First-principles data

We ran MACE-MPA-0 (machine-learned potential) on PbNbAsO6 (P312) (remark: without LO-TO splitting) and found that its top zone-centre optical mode is 690 cm-1.
We ran LAK on Ti$_2$SnSr$_3$O$_9$ (P4/mmm, no. 123) (remark: doubtful) and found that its harmonic mean of the directional hole effective masses is 1.218 m_e.
We ran PET-OMat-S (machine-learned potential) on LaCrO2S (P4/mmm) (remark: not the ground state) and found that its cell volume per atom is 15.1 Å³ per atom.
When NiCoFeMn (P4mm, no. 99) is calculated with PET-OMat-S (machine-learned potential), the formation enthalpy is 0.01 eV/atom.
We ran DFT (PBEsol) on delta-Al$_3$Pd$_2$ and found that its cell volume per atom is 15.8 Å³ per atom.
We ran HSEsol on GaInN$_2$ (P3m1, no. 156) (P = 4 GPa) and found that its calculated E$_g$ (direct) is 1.351 eV. In the lab, In0.5Ga0.5N (alloy, wurtzite, P63mc) shows a band gap of 1.75 eV (film, 295 K, optical absorption).
When AgLiF$_4$ (P2$_1$/c, no. 14) is calculated with PET-MAD-S 1.6+D3(BJ) (machine-learned potential), the cell volume per atom is 12.7 Å³ per atom.
We ran DFT (LDA) on Sb2Te3 (R-3m) (+0.75% uniaxial strain along [11-20]) and found that its energy difference ΔE with respect to the unstrained lattice is 0.303 meV atom⁻¹ and its uniaxial tensile stress (negative in compression) is 0.415 GPa.
We ran HSE06@PBE on wurtzite BeS and found that its calculated bandgap energy is 4.70 eV. When BeS (F-43m) is measured, the band gap is 5.5 eV.
When SnPdAuIn (P3m1, no. 156) (using the InAuNiSn cell parameters) is calculated with DFT (LDA), the density of states N(E) averaged over approximately E$_F$ ± 0.2 eV is 0.410 states/eV per atom and the average electron speed at the Fermi level is 9.428 10⁵ m/s.
When PbSb2O6-type SrSb$_2$O$_6$ is calculated with RPBE+D3, the calculated E$_g$ (direct) is 3.241 eV.
When SrAgMnAs2 (I-4m2) is calculated with SevenNet-0 (machine-learned potential) (remark: without LO-TO splitting), the top zone-centre optical mode is 164 cm-1.
When Mo2SSe2Te (P3m1) (+4.5% shear strain between [11-20] and [0001]) is calculated with MACE-MPA-0+D3(BJ) (machine-learned potential), the frequency of the lowest Γ-point optical mode (negative values denote imaginary frequencies) is 16.44 cm-1.
When Sn4S4Se3Te (P3m1) (+1% uniaxial strain along [11-20]) is calculated with PBE+D3(BJ), the lattice constant a is 3.772 Å, the c-axis lattice parameter is 23.89 Å, the calculated density is 5.422 g/cm3, the mean NN distance is 2.668 Å, the smallest first-neighbour distance of selenium is 2.700 Å and the longest Se–neighbour distance in the first coordination sphere is 2.729 Å.
We ran GFN1-xTB (tight binding) on Al4P3As (Amm2) (+2.4% uniaxial strain along [010]) and found that its cell volume per atom is 21.6 Å³ per atom.
When Fe (Im-3m, no. 229) (moments aligned ferromagnetically) is calculated with rSCAN, the magnetization M is 2.58 Bohr magnetons per atom. In the lab, Fe (Im-3m) shows a saturation moment per atom of 2.219 μB (0 K).
We ran DFT (r2SCAN) on TiAl$_2$SrO$_6$ (I-42m, no. 121) and found that its formation enthalpy is -3.08 eV/atom.
We ran SevenNet-0 (machine-learned potential) on wurtzite InN (P6$_3$mc, no. 186) (+1.6% uniaxial deformation along [0001]) and found that its energy difference ΔE with respect to the unstrained lattice is 1.964 meV atom⁻¹ and its uniaxial tensile stress (negative in compression) is 2.485 GPa.
We ran PET-OMat-S (machine-learned potential) on Re3SnC (Pm-3m) and found that its bulk elastic modulus is 276 GPa.
We ran DFT (PBEsol) on Th$_2$P$_2$SeS (P2$_1$/m, no. 11) and found that its density of states N(E) averaged over approximately E$_F$ ± 0.4 eV is 0.297 states/eV per atom.
When GaInSc$_2$Y$_4$N$_8$ (Cm, no. 8) is calculated with DFT (r2SCAN), the average electron effective mass is 0.34 m_e.
We ran PBE0@PBE on γ-TeO2 (P212121) (-1% biaxial strain in the (100) plane) and found that its calculated bandgap energy is 4.79 eV. Measurements on unstrained TeO2 (amorphous) find an optical gap of 3.44 eV.
When AlGa$_2$N$_3$ (Cm, no. 8) is calculated with revPBE (remark: doubtful: it includes the strain energy of another functional's geometry), the formation enthalpy is -0.76 eV/atom.
We ran PET-OMat-S (machine-learned potential) on simple cubic Ge (Pm-3m, no. 221) and found that its elastic stiffness constant C$_{11}$ is 175.5 GPa, its elastic stiffness constant C$_{12}$ is 30.62 GPa and its elastic stiffness constant C$_{44}$ is -2.48 GPa.